Simulation summary

Formula & Space group & lab value & Theory & Result \\
\hline
Al3CrO6 & No. 8 & - & r²SCAN+U & bulk modulus 200 GPa \\
Cs3CrCl5 & No. 140 & - & PBE & volume 37.0 Å³ per atom \\
BaNd2NiO5 & No. 71 & - & r²SCAN+U & density 7.00 g/cm³; energy above competing phases -9 meV/atom \\
ZnC2O4Cl2 & P-1 & - & r²SCAN+D4 & density 2.23 g/cm³; energy above competing phases 68 meV/atom \\
potassium manganate(VII) (KMnO4) & No. 62 & - & r²SCAN+U & computed band gap 2.26 eV \\
SiNHCl7 & P1 & - & r²SCAN+rVV10 & magnetic moment 0.00 μB per atom \\
CuMo2Cl7 & P21/m & - & r²SCAN+rVV10 & volume 24.0 Å³ per atom \\
YBi2O4Cl & P4/mmm & - & r2SCAN & density 7.52 g/cm³; energy above competing phases -78 meV/atom; cohesive energy 4.90 eV/atom \\
MnPtAs & No. 129 & - & PBE & formation energy -0.11 eV per atom \\
Ti3Fe2Co2Si & No. 115 & - & r2SCAN & formation energy -0.40 eV per atom \\
BaFe4O7 & No. 1 & BaFe4O7 (P63/m): volume = 13.27 Å³/atom (diffraction) & r²SCAN+U & volume 13.2 Å³ per atom \\
hexagonal lithium iodide & - & LiI (NaCl type, Fm-3m): formation enthalpy = -64.6 kcal/mol, or -1.4 eV/atom (298 K) & r²SCAN+rVV10 & formation energy -1.36 eV per atom \\
PtSeS & P3m1 & - & r²SCAN+rVV10 & density 8.55 g/cm³; energy above competing phases 11 meV/atom; cohesive energy 4.40 eV/atom \\
CsMoI4 & No. 12 & - & r²SCAN+rVV10 & density 4.77 g/cm³; cohesive energy 2.90 eV/atom \\
silver tetrathiophosphate (Ag3PS4) & No. 217 & - & r2SCAN & electronic permittivity by r2SCAN 6.79 \\
Cs2ScInBr6 & No. 225 & - & r2SCAN & formation energy -1.79 eV per atom \\